Computed values

With PBEsol+D3(BJ), we obtain for GaAl₂PAs₂ [P3m1, No. 156] (pressure: 1 GPa) a theoretical direct gap E_g,dir of 1.627 eV.

With DD-RSH-CAM, we obtain for hafnium(IV) oxide [Pca2₁, No. 29] (-1% uniaxial strain parallel to [010]) a theoretical direct gap E_g,dir of 7.261 eV. When unstrained HfO2 (monoclinic, P21/c) is measured, the smallest direct gap is 5.61 eV (powder, 300 K, diffuse reflectance).

With DD-RSH-CAM, we obtain for Ca₃VN₃ [Cmcm, No. 63] a theoretical direct gap E_g,dir of 2.452 eV.

Calculations on AuIn₃As₂Te₂ [P4̄m2, No. 115] (pressure: 2 GPa) with HISS yield a theoretical direct gap E_g,dir of 0.369 eV.

With r2SCAN+D3(BJ), we obtain for CsRb₂MgBr₅ [Immm, No. 71] (-0.75% (100) biaxial strain) a theoretical direct gap E_g,dir of 4.578 eV.

Calculations on C [Fd-3m] (-3% biaxial strain in the (110) plane) with DFT (r2SCAN) yield a theoretical direct gap E_g,dir of 5.476 eV. Experiment gives unstrained C (diamond, Fd-3m) a smallest direct gap of 7.3 eV (Γ25'v to Γ15c).

Calculations on ScInN₂ [P2/m, No. 10] with hybrid DFT (HSE06) yield a theoretical direct gap E_g,dir of 2.769 eV and a hole eff. mass (directional harmonic avg.) of 0.591 m0.

Calculations on silver aluminium oxide [I4̄2d, No. 122] with vdW-DF yield a theoretical direct gap E_g,dir of 1.220 eV.

With hybrid DFT (HSE06), we obtain for hafnium(IV) silicate [I4̄m2, No. 119] a theoretical direct gap E_g,dir of 5.560 eV.

With hybrid DFT (HSE06), we obtain for CaC₂N₂Se₂ [C2/c, No. 15] a theoretical direct gap E_g,dir of 4.132 eV.

With hybrid DFT (HSE06), we obtain for silver aluminium diselenide [P3m1, No. 156] (-0.75% uniaxial strain parallel to [11̄00]) a theoretical direct gap E_g,dir of 1.975 eV, an E(ε) − E(0) of 0.317 meV/atom and a uniaxial normal stress (compression negative) of -0.639 GPa. Measurements on unstrained AgAlSe2 (chalcopyrite, I-42d) find a band gap of 2.55 eV.

With DD-r2SCANH, we obtain for SnZrCl₆ [R3̄, No. 148] a theoretical direct gap E_g,dir of 4.216 eV.